Computed values

At the PET-MAD-S 1.6+D3(BJ) (machine-learned potential) level, the (100) orthorhombic InGa2As3 surface in Imm2, #44 (4.1 Å film) shows a surface energy γ of 0.63 J m⁻².

According to PBEsol, Ti on the Al site (Ti(Al)) (site 3 of 4) in monoclinic ordered In0.2Al0.8Sb in Cm, #8 (1 in 12) (remark: doubtful) has an energy of substitution of 1.08 eV.

At the PBEsol level, ferroelectric LiNbO3 shows an atomic volume of 10.5 Å³ per atom. In experiments on LiNbO3 (R3c), the volume is 10.62 Å³/atom (293 K, diffraction).

According to MACE-MPA-0 (machine-learned potential), rhombohedral LiFe6Ge4 in R-3m, #166 has an atomic volume of 13.0 Å³ per atom. In experiments on it, the volume is 13.13 Å³/atom (diffraction).